DFT results

Formula; Space group; Case; Theory; Remark; Magnetic moment [μB per atom]; experiment
Sc2V3Sn; P6_3/mmc; -; PBE; -; 0.0; -
Mn4SeTe3; Pmm2; -; rev-vdW-DF2; -; 0.0; -
Fe3CoNi2; P3m1; -; MS2; -; 1.6; -
MgNi3C2; P6_422; -; PBE; -; 0.0; -
CoCu; P-6m2; -; LDA; -; 0.8; -
CoFe; Cmmm; -; PBEsol; -; 2.1; CoFe (CsCl type (B2), Pm-3m): saturation moment per atom = 2.35 μB (atomically ordered)
La2ScV; Pmm2; -; SCAN; -; 0.7; -
NaPVO4; C2/c; -; r²SCAN; -; 0.0; -
WVSSe3; P3m1; using the WMoSSe3 cell parameters; PBE; -; 0.2; -
VSn2S6; P-3m1; under biaxial strain of -2% in the (0001) plane; PBE+D3(BJ); -; 0.1; -
full-Heusler MnNi2Ge; -; ε = +3% along [001], all other strain components zero; PBE; -; 1.0; -
FeCoGa2; P4/mmm; using the FePtGa2 cell parameters; PBE; doubtful; 0.2; -
Ni4TiAl3; Im-3m; using the Ni4Al3Sn cell parameters; LDA; -; 0.0; -
WVS4; P-6m2; -3% biaxial strain in the (0001) plane; PBE; -; 0.1; -
FeNiGe2O6; C2/c; -; PBE+U; -; 0.2; -
K2MgCrF6; I4/mmm; -; PBE0; -; 0.4; -
MnZn; Pm-3m; under biaxial strain of +1% in the (110) plane; r²SCAN; -; 1.9; -
C15 ScFe2; -; -; PBE; -; 0.9; ScFe2 (P63/mmc): saturation moment per atom = 0.7733 μB (powder, 4 K, magnetometry)
Cr2Te3; P-31c; -; PBEsol; -; 1.2; net moment = 0.8 μB/atom (from magnetisation measurements)
NaKNiF4; I4mm; +2.4% biaxial strain parallel to (001), zero out-of-plane strain; PBE+U; -; 0.3; -
L12 Ni3Pt; -; -; PBEsol; -; 0.6; "saturation moment per atom = 0.38 μB (Cu3Au type (L1_2), ordered, annealed, ordered; extrapolated to 0 K)"
VPtTe4; P2/m; -; LDA; -; 0.3; -
VCl2; C2/m; under biaxial strain of +0.75% in the (001) plane; PBE+D3(BJ); -; 0.0; -
RuIr2NbO8; Cmm2; uniaxially strained by +1.6% along [001]; PBE; -; 0.1; -